First-principles data

A (010) slab of AlGa2As3 [No. 44] (18.3-Å-thick slab) was studied in PBE0@PBE, where its calculated band gap equals 2.3 eV.
Within HSE06@PBE, MoSeTe [C2/m] is found to have a calculated band gap of 1.1 eV.
ZnSiN2 [No. 160] was studied in DFT (PBEsol), where its calculated band gap equals 0.7 eV.
Within HSE03, a (010) slab of SnGe2Te3 [No. 8] (8.5-Å-thick slab) is found to have a calculated band gap of 0.8 eV.
Within r²SCAN+rVV10, a (010) slab of CuCoV [No. 44] (3.5-Å-thick slab) is found to have a calculated band gap of 0.0 eV.
Ga2BP3 [Pm] was studied in RPBE, where its calculated band gap equals 0.9 eV.
A (110) slab of NbP [No. 109] (5.9-Å-thick slab) was studied in RPBE, where its calculated band gap equals 0.0 eV. In the lab, bulk NbP (I41md) shows a band gap of 0 eV (a metal, no gap).
Within PBE0@PBE, Mg2PBr [No. 187] is found to have a calculated band gap of 2.3 eV.
Within DFT (PBEsol), a (111) slab of Ag (7.0-Å-thick slab) is found to have a calculated band gap of 0.0 eV. As measured, bulk Ag (Fm-3m) has a band gap of 0 eV (a metal, no gap).
A (10-10) slab of PtK2F6 [No. 164] (5.1-Å-thick slab) was studied in HSE06@PBE, where its calculated band gap equals 4.6 eV.
A (111) slab of bcc Fe [No. 229] (9.8-Å-thick slab) was studied in DFT (PBEsol), where its calculated band gap equals 0.0 eV. In the lab, bulk Fe (Im-3m) shows a band gap of 0 eV (a metal, no gap).
Within DFT (PBEsol), a 2D form of GaIn5Te6 is found to have a calculated band gap of 1.5 eV.